Computed values

## MgFe₂O₄ (magnesium ferrite) (space group Fd-3m)
DFT-PBEsol results
remark: not the ground state
ΔEf: -1.64 eV/atom
lab value: formation enthalpy = -1427 kJ/mol (magnesioferrite, 298.15 K)

## PtPdSi2 (space group Pmn21), neutral Si-on-Pd antisite, 32-atom cell
DFT (LDA) results
average DOS within approximately ±0.4 eV of the Fermi level: 0.296 states/eV per atom

## InBAl2Sb2P2 (space group Pmm2)
TPSS results
calculated band gap: 0.00 eV

## InLiO (space group P4/mmm), (110) surface, 6.4 Å film
DFT-PBE results
γ_surf: 0.40 J/m²

## AlGa₂AsSb₂ (space group P3m1), substitutional tin impurity at the aluminum site (Sn_Al), 1-in-4 replacement
DFT-PBEsol results
remark: doubtful
substitution energy E_sub: 0.81 eV

## spinel zinc indate (space group Fd-3m)
DFT-PBEsol results
V/N: 12.7 Å³/atom

## TiGeSi (space group F222), (110) surface plane, 6.4 Å thick film
DFT-PBE results
average DOS within approximately ±0.2 eV of the Fermi level: 0.482 states/eV per atom

## ordered Mg₀.₅Zn₀.₅O (space group P3m1), substitutional copper impurity at the magnesium site (Cu_Mg), 1-in-9 replacement
r²SCAN0 results
remark: doubtful
calculated maximum gap around the Fermi energy: 4.439 eV
lab value: Mg0.5Zn0.5O (alloy): band gap = 4.5 eV (film, metastable solid solution)

## ZrCoH3 (space group Cmcm), (100) surface, 5.3 Å film
DFT-PBE results
γ_surf: 1.83 J/m²

## lanthanum yttrium oxide (La₃YO₆) (space group Pm)
DFT (LDA) results
V/N: 14.9 Å³/atom

## lead cadmium telluride (PbCdTe₂) (space group R-3m), (11-20) surface plane, 4.4 Å thick film
DFT-PBEsol results
VBM depth below vacuum: 4.93 eV

## Ta3MoWC5 (space group Imm2)
DFT-PBE results
density: 13.44 g/cm3
mean nearest-neighbor separation: 2.209 Å
a-axis lattice constant: 3.126 Å
b-axis length: 4.435 Å
lattice parameter c: 15.74 Å
average distance between Mo and its 6 nearest neighbours: 2.227 Å

## hafnium titanium niobium nitride (Hf₂Ti₂NbN₅) (space group R3m), substitutional tungsten impurity at the niobium site (W_Nb), 1-in-4 replacement
PET-OMat-S (machine-learned potential) results
substitution energy E_sub: 2.02 eV

## fcc palladium, (111) surface plane, 17.9 Å thick film
MEAM (force field) results
γ_surf: 1.43 J/m²
lab value: Pd (fcc, Fm-3m): mean surface energy = 2.1 J/m²

## ScGeBi₃Te₇ (space group P3m1), neutral tellurium vacancy defect (Vac_Te) (site 4 of 7), 36-site supercell
rev-vdW-DF2 results
calculated maximum gap around the Fermi energy: 0.430 eV
calculated ε(lowest unoccupied) − ε(highest occupied): 0.430 eV

## B11 CuTi
PET-MAD-S 1.6 (machine-learned potential) results
ΔEf: -0.15 eV/atom
lab value: formation enthalpy = -19.2 kJ/mol (powder, high-temperature calorimetry)

## MoWSSe₃ (space group P3m1), neutral selenium vacancy defect (Vac_Se) (site 3 of 3), 24-site supercell
HSE06@PBE results
calculated maximum gap around the Fermi energy: 0.834 eV
calculated ε(lowest unoccupied) − ε(highest occupied): 0.834 eV

## TiAl2 (space group Cmmm), (010) surface, 6.0 Å film
DFT-r2SCAN results
work function φ: 4.31 eV

## CdZnSSe (space group Cm), neutral Zn interstitial, 36-atom cell
HSE06@PBE results
calculated ε(lowest unoccupied) − ε(highest occupied): 0.726 eV

## wurtzite gallium phosphide (space group P6₃mc), (11-20) surface plane, 3.8 Å thick film
rSCAN results
remark: doubtful: it includes the strain energy of another functional's geometry
γ_surf: 0.67 J/m²
lab value: GaP (zinc-blende, F-43m): surface energy = 1.9 J/m² ((110) face)

## 1T'-molybdenum ditelluride
PBE+D3(BJ) results
a-axis lattice constant: 6.336 Å
b-axis length: 3.468 Å
lattice parameter c: 13.28 Å
density: 8.016 g/cm3
mean nearest-neighbor separation: 2.729 Å
conventional unit cell angle β: 94.19 deg
lab value: a = 6.328, b = 3.477 Å (1T' monoclinic, 300 K, monoclinic setting, neutron powder diffraction, on the paper's own axes), density = 7.67 g/cm³ (β, monoclinic)

## Zr₈CN₇ (space group P-1), substitutional oxygen impurity at the nitrogen site (O_N) (site 2 of 4), 1-in-14 replacement
DFT-r2SCAN results
average DOS within approximately ±0.4 eV of the Fermi level: 0.295 states/eV per atom

## rhombohedral germanium selenide, atomically thin sheet, N = 2 layers
rev-vdW-DF2 results
remark: doubtful
VBM depth below vacuum: 5.73 eV
lab value: GeSe (orthorhombic (GeS-type, Pnma)): ionisation energy = 5.47 eV (photoemission)

## monoclinic dicopper tin trisulfide, (010) surface plane, 17.2 Å thick film
DFT-HSE06 results
calculated minimum direct energy gap: 0.879 eV

## yttrium tantalum niobium oxide (Y₂TaNbO₈) (space group C2)
MACE-MPA-0+D3(BJ) (machine-learned potential) results
transverse sound velocity vt of the polycrystalline aggregate: 3.263 km/s
θD from elastic constants: 467.7 K

## PtZrSn₂S₄Se₄, atomically thin sheet
DFT-HSE06 results
E_vac − E_CBM: 5.25 eV

## Zn4SO3 (space group P-43m), neutral O vacancy, 32-atom cell, from the pure elements
DFT-PBE results
formation enthalpy: 3.71 eV

## Rb-Au-In compound RbAu₄In₆ (space group P-6m2), substitutional copper impurity at the gold site (Cu_Au) (9-fold site), 12.5% Cu doping
DFT (LDA) results
average DOS within approximately ±0.4 eV of the Fermi level: 0.328 states/eV per atom

## Na2Ga2SiGe3O12 (space group P1)
DFT-PBEsol results
ΔEf: -2.03 eV/atom

## ThSb2 (space group P4/nmm), (100) surface, 6.5 Å film
DFT-PBEsol results
calculated band gap: 0.00 eV

## Ba3P4 (space group Cc), neutral Ba vacancy (site 2 of 2), 28-atom cell
DFT-r2SCAN results
net spin magnetic moment per cell: 1.923 Bohr magnetons
largest local magnetic moment (spin contribution): 0.079 Bohr magnetons

## ScZr2C3 (space group I4/mmm), (001) surface, 20.8 Å film
PET-OMAD-S (machine-learned potential) results
γ_surf: 1.69 J/m²